First-principles data

LDA run on Li2Cl3 (R-3c) finished: density of electronic states g(E) within roughly 0.2 eV on either side of the Fermi level = 1.017 states/eV per atom
PBE+SOC run on cubic perovskite CaMoO3 (Pm-3m, #221) finished: density of electronic states g(E) within roughly 0.2 eV on either side of the Fermi level = 0.368 states/eV per atom
WC run on rock-salt GeS finished: calculated band gap Eg = 0.00 eV [measured: GeS (Pnma): band gap = 1.8 eV (300 K)]
PBE+U run on Pb3ZrTi2O9 (P4/mmm, #123) finished: average volume per atom = 13.3 Å³ per atom
HSE06@PBE run on K2AgInF6 (Fm-3m, #225) finished: calculated band gap Eg = 3.40 eV
LDA run on ReSeTe (P-3m1, #164) (remark: doubtful: it relaxed to a cell whose proportions differ from the given one's by over 8%) finished: density of electronic states g(E) within roughly 0.2 eV on either side of the Fermi level = 0.737 states/eV per atom, largest local spin magnetic moment μ_spin = 0.000 Bohr magnetons
SCAN run on LaAlO3 (I4/mcm, #140) (remark: doubtful: it includes the strain energy of another functional's geometry) finished: E − E(R-3c) = 0.35 meV per atom
PBE run on TiV3O8 (Immm, #71) finished: ρ_calc = 4.474 g/cm3, mean NN distance = 1.920 Å, cell length a = 6.495 Å, unit cell dimension b = 6.531 Å, c lattice constant = 11.50 Å
PET-MAD-S 1.6 (machine-learned potential) run on InSb-I (remark: without LO-TO splitting) finished: highest optical phonon frequency at Γ = 175 1/cm [measured: highest zone-centre phonon = 179.6 cm⁻¹ (zincblende, 300 K, polarized micro-Raman)]
PBEsol run on Pt2AgZn (Pmmm, #47), +2% biaxial strain in the (100) plane (remark: without LO-TO splitting) finished: highest optical phonon frequency at Γ = 189 1/cm
r²SCAN run on In3Sb2As (P3m1, #156) (remark: doubtful: the k-mesh, or the interpolation on it, may be too coarse) finished: vL (polycrystal) = 3.633 km/s, polycrystalline transverse sound velocity = 1.886 km/s, Debye temperature (elastic) = 196.0 K
PBE run on Li2SrTa2S7 (I4/mmm, #139), at 8 GPa (remark: doubtful: the average over energy may be far from the value at the Fermi level itself, and can even change the other way) finished: density of electronic states g(E) within roughly 0.4 eV on either side of the Fermi level = 0.144 states/eV per atom
PET-MAD-S 1.6 (machine-learned potential) run on Ta5VC6 (P-3m1, #164) finished: compression modulus = 250 GPa
PBEsol run on Pt8In2Te (P4/mmm, #123) finished: cell length a = 4.012 Å, c lattice constant = 11.51 Å, ρ_calc = 17.18 g/cm3, mean NN distance = 2.755 Å
LDA run on YScIn2O6 (R3, #146) (remark: doubtful: it includes the strain energy of another functional's geometry) finished: enthalpy of formation = -2.83 eV per atom
HSE06@PBE run on Cs3Sb2Cl9 (P-3m1, #164), on the lattice of Cs3Sb2Br9 finished: calculated band gap Eg = 3.32 eV [measured: unstrained Cs3Sb2Cl9 (P321): optical gap = 2.86 eV (single crystal, 295 K, UV-vis absorption edge)]
PET-OMAD-S (machine-learned potential) run on WAl2 (Cmmm, #65) finished: average volume per atom = 14.9 Å³ per atom
r²SCAN run on Ni4Bi3Sb (P-6m2), on the lattice of Pd4Bi3Sb finished: density of electronic states g(E) within roughly 0.2 eV on either side of the Fermi level = 0.682 states/eV per atom
HSE06 run on Sb4PO4I (C2/m, #12) finished: calculated direct band gap = 0.581 eV
PBEsol run on YGaO3 (P6_3/mmc, #194) (remark: without LO-TO splitting) finished: highest optical phonon frequency at Γ = 730 1/cm
r²SCAN run on ordered GaAs0.5Sb0.5 (R3m, #160) finished: cell length a = 4.178 Å, c lattice constant = 40.93 Å, ρ_calc = 5.413 g/cm3, mean NN distance = 2.518 Å, shortest Sb nearest-neighbour distance = 2.595 Å, d_max from Sb to its first coordination shell = 2.654 Å
r²SCAN run on ScAlO3 (R3c, #161), -1% uniaxial strain along [1-100] finished: hole effective mass mh* harmonically averaged over directions = 1.148 m_0, energy difference ΔE with respect to the unstrained lattice = 0.909 meV per atom, stress along the uniaxial loading direction (positive for tension) = -3.035 GPa
PBE+D3(BJ) run on In2STe2, sheet (remark: doubtful) finished: WF = 5.63 eV
r²SCAN run on NbRh (P4/mmm, #123) finished: average volume per atom = 15.6 Å³ per atom [measured: volume = 15.38 Å³/atom (diffraction)]
EAM (force field) run on B2 CoAl (Pm-3m, #221), +4.5% uniaxial strain along [111] (remark: without LO-TO splitting) finished: highest optical phonon frequency at Γ = 382 1/cm
r²SCAN run on Hf3SnO8 (P2/m, #10) finished: ρ_calc = 8.767 g/cm3, mean NN distance = 2.073 Å, cell length a = 4.810 Å, unit cell dimension b = 3.203 Å, c lattice constant = 9.616 Å, lattice angle β of the conventional cell = 90.24 °
WC run on Pb2SnRuO6 (P4/mmm, #123) finished: spin polarisation in the vicinity of the Fermi level = 9.96 %
r²SCAN run on RuCo2NiSi8 (Cmmm, #65) finished: density of electronic states g(E) within roughly 0.4 eV on either side of the Fermi level = 0.304 states/eV per atom
PBE+D3(BJ) run on Mo4Se4TeS3 (Cm, #8), +1% uniaxial strain along [100] finished: hole effective mass mh* harmonically averaged over directions = 1.036 m_0, energy difference ΔE with respect to the unstrained lattice = 0.355 meV per atom, stress along the uniaxial loading direction (positive for tension) = 0.550 GPa
LDA run on Al4TeSe2S, sheet, +1.5% biaxial strain in its plane (remark: doubtful) finished: CBM depth below vacuum = 4.26 eV
PBEsol run on Co2ZrSi2 (I4/mmm, #139), -1.5% uniaxial strain along [110] finished: cell length a = 3.680 Å, c lattice constant = 9.631 Å, ρ_calc = 6.755 g/cm3, mean NN distance = 2.340 Å, shortest Co nearest-neighbour distance = 2.216 Å, d_max from Co to its first coordination shell = 2.216 Å
PBEsol run on Ta2Nb3C5 (C2/m) finished: average volume per atom = 11.0 Å³ per atom